First-principles data

Li₂BaSiSe₄ (I4̄2m, No. 121) was studied in r2SCAN+rVV10, where its net spin moment equals 0.00 Bohr magnetons per atom.

Within r2SCAN+U, La2NiHfO6 (P21/c) (temperature: 300) is found to have a Γ_4ph/Γ_total of heat-carrying phonons at 300 K (r2SCAN+U, BTE) of 5.1 % and a thermal-conductivity-weighted median phonon mean free path Λ_50 at 300 K (Boltzmann transport, r2SCAN with Hubbard U) of 48.1 nm.

Within r2SCAN, Ba2SrPd2 (R-3) is found to have a net spin moment of 0.00 Bohr magnetons per atom.

Within r2SCAN, SrNbO3 (Imma) is found to have an average volume per atom of 13.1 Å^3/atom. In the lab, SrNbO3 (Pnma) shows a volume of 13.07 Å³/atom (diffraction).

Within r2SCAN+U+rVV10, Na₂WOF₆ (Cm, No. 8) is found to have a shear modulus of 11 GPa and an elastic modulus of 30 GPa.

Within HSE06, Hg₂GeSiP₄ (I4̄, No. 82) is found to have a calculated VBM–CBM gap of 1.43 eV.

CaY₂Bi₂Te₃ (P4/nmm, No. 129) was studied in r2SCAN+rVV10, where its B_0 equals 56 GPa.

LiY₆Al₃S₁₄ (P3, No. 143) was studied in r2SCAN, where its heat of formation equals -2.00 eV atom⁻¹.